Computed values

Sr2Li2SSeF2 [P4mm]
functional: DFT-PBEsol
bulk modulus: 52 GPa

Ag8Al [#139]
functional: EAM (force field)
lowest optical phonon at the zone centre (negative if imaginary): 89.45 cm⁻¹

ZrNbMoPd [#216]
functional: TM
energy of formation: -0.20 eV per atom

Ba5Bi2O2 [#123]
functional: DFT-HSE06
volume: 34.3 Å³ per atom

In2CuO4 [#139]
functional: MACE-MPA-0 (machine-learned potential)
energy of formation: -0.98 eV per atom

K2TlCl3 [#71]
functional: DFT-HSE06
volume: 32.8 Å³ per atom

Na3WO3F3 [#146], -1.2% uniaxial deformation along [0001]
functional: DFT-r2SCAN
static permittivity: 6.0

Sb4AlNAs4 [#82], +1% uniaxial deformation along [110]
functional: DFT-PBEsol
lowest optical phonon at the zone centre (negative if imaginary): 48.86 cm⁻¹

LiZnAs [#166]
functional: rVV10
energy of formation: -0.36 eV per atom

AgGa3As2Se2 [P-4m2], +2.4% biaxial strain in the (110) plane
functional: DFT (LDA)
energy relative to the unstrained cell: 6.593 meV/atom
mean in-plane stress, positive in tension: 1.944 GPa

MgZn2Cl6 [C2/m]
functional: rVV10
energy of formation: -1.53 eV per atom

SiC [#24], under biaxial strain of +1% in the (001) plane
functional: DFT-PBEsol
volume: 11.0 Å³ per atom
experiment: unstrained SiC (R3m): volume = 10.36 Å³/atom (diffraction)